Crystal; Space group; Case; Theory; Result; expt.
Ag2HfF6; #189; -; DFT (r2SCAN); "calculated least direct gap 3.05 eV; calculated band gap with spin-orbit coupling 2.81 eV"; -
RhGeS3; #12; -; r²SCAN+rVV10; calculated least direct gap 0.57 eV; -
MgGeI4; #12; -; r²SCAN+rVV10; "calculated least direct gap 2.52 eV; calculated band gap with spin-orbit coupling 2.41 eV"; -
Cr0.381Mo0.619Si2; #180; disordered solid solution; hybrid DFT (HSE06); "calculated least direct gap 1.39 eV; calculated gap bowing -0.53 eV"; -
Cu3PS4 (copper(I) tetrathiophosphate); #31; -; DFT (r2SCAN); calculated least direct gap 1.45 eV; -
Sc(IO3)3 (scandium(III) iodate); #148; -; r²SCAN+rVV10; "calculated least direct gap 4.32 eV; calculated band gap with spin-orbit coupling 4.19 eV"; Sc(IO3)3 (P63): band gap 4.52 eV (UV-vis-NIR optical absorption edge)
B8 barium monoxide; -; -; DFT (r2SCAN); calculated least direct gap 2.92 eV; BaO (NaCl type, Fm-3m): smallest direct gap 3.98 eV (single crystal, 2 K, direct gap at X point)
triclinic copper(II) tungstate; -; -; DFT (r2SCAN); "calculated least direct gap 1.30 eV; calculated band gap with spin-orbit coupling 1.26 eV"; band gap 2.3 eV (triclinic, wolframite-related, 300 K, optical absorption)
TiS3 (titanium trisulphide); #11; -; r²SCAN+rVV10; calculated least direct gap 0.51 eV; band gap 0.9 eV (77 K, photocurrent spectroscopy)
CaRuO4; #60; -; DFT (r2SCAN); calculated least direct gap 0.88 eV; -
RuGe0.75Si0.25; #198; disordered solid solution; hybrid DFT (HSE06); "calculated least direct gap 0.74 eV; calculated gap bowing 0.16 eV"; -
Al17O21N3; #1; -; DFT (r2SCAN); calculated least direct gap 4.99 eV; -
ordered Mg0.5Cd0.5Te; #122; -; r²SCAN+rVV10; "calculated least direct gap 2.12 eV; calculated band gap with spin-orbit coupling 1.86 eV"; -
RbInGe2Br8; #2; -; r²SCAN+rVV10; calculated least direct gap 2.28 eV; -
AgCuHgSiSe4; #82; -; DFT (r2SCAN); "calculated least direct gap 0.17 eV; calculated band gap with spin-orbit coupling 0.13 eV"; -
Ba4In2Te2S5; P4/mbm; -; r²SCAN+rVV10; "calculated least direct gap 2.43 eV; calculated band gap with spin-orbit coupling 2.28 eV"; -
CrPS4; C2/m; -; r²SCAN+rVV10; calculated least direct gap 0.30 eV; CrPS4 (C2): optical gap 2.0 eV (few-layer flake, direct-type Tauc plot, charge-transfer edge, differential reflectance Tauc plot)
alpha-quartz-type gallium orthoarsenate; #152; -; DFT (r2SCAN); calculated least direct gap 4.20 eV; -
BaV13O18; #1; -; r²SCAN+U; calculated least direct gap 0.70 eV; -
Ca3MnCl8; #166; -; r²SCAN+U+rVV10; calculated least direct gap 4.52 eV; -
ordered Cd0.5Zn0.5Se; #8; -; r²SCAN+rVV10; calculated least direct gap 1.31 eV; Cd0.5Zn0.5Se (alloy, F-43m): band gap 2.1 eV (experimental value quoted from Adachi's 2009 compilation)
Ba3Ti2O7; #42; -; DFT (r2SCAN); calculated least direct gap 2.95 eV; -
Np3O8F2; #2; -; r²SCAN+rVV10; "calculated least direct gap 1.29 eV; calculated band gap with spin-orbit coupling 0.90 eV"; -
Ba4ZrO6; #167; -; DFT (r2SCAN); calculated least direct gap 3.59 eV; -
alpha-SnS; Pnma; -; r²SCAN+rVV10; "calculated least direct gap 1.26 eV; calculated band gap with spin-orbit coupling 0.96 eV"; smallest direct gap 1.33 eV (orthorhombic layered, single crystal, 300 K, spectroscopic ellipsometry), band gap 1.1 eV (herzenbergite, indirect)
MgV2O4; #88; -; r²SCAN+U; calculated least direct gap 1.56 eV; -
MgCd2Cl6; #12; -; r²SCAN+rVV10; calculated least direct gap 4.54 eV; -
InGeTe3; #148; -; r²SCAN+rVV10; "calculated least direct gap 0.98 eV; calculated band gap with spin-orbit coupling 0.71 eV"; -
orthorhombic copper cadmium germanium sulfide; -; -; DFT (r2SCAN); calculated least direct gap 0.81 eV; band gap 2.05 eV (orthorhombic wurtzite-like, quoted from earlier experiment)
RbTlSO4; #63; -; DFT (r2SCAN); "calculated least direct gap 3.87 eV; calculated band gap with spin-orbit coupling 3.56 eV"; -
BaSr2MgSi2O8; #164; -; DFT (r2SCAN); calculated least direct gap 5.91 eV; -
GeAsSe; #52; -; r²SCAN+rVV10; calculated least direct gap 1.89 eV; -